DFT results

crystal; space group; case; functional; remark; magnetic moment [Bohr magnetons per atom]; lab value
TiCaF5; C2/c; -; r2SCAN meta-GGA; -; 0.14; -
CoMgGe; P4/nmm; on the lattice of CoGaGe; vdW-DF2; -; 0.09; -
Mo3TiS2Se4Te2; P3m1; -; r2SCAN+rVV10; -; 0.10; -
Ga2CrAs2; Ibam; -; r2SCAN meta-GGA; -; 0.40; -
In5CoGd; P4/mmm; -; DFT (PBEsol); -; 0.99; -
AlCoPtMn; F-43m; -; OFR2; -; 1.25; -
InPdMn2; F-43m; -; MS-PBEl; -; 0.07; saturation moment per atom = 0.115 μB (polycrystal, 2 K, SQUID magnetometry)
AuPd2Fe; P4/mmm; parallel spins; PBEsol+SOC; -; 0.88; -
MnWAs; P4/nmm; -; DFT (PBEsol); not the ground state; 0.91; -
La4Zr3TiBi2Sb2; C2; -; HSE12s; -; 0.20; -
Sn2TiMnY; I-4m2; -; DFT (PBEsol); doubtful; 0.29; -
Ir2SrBa3O9; P-3m1; -; r2SCAN meta-GGA; -; 0.27; -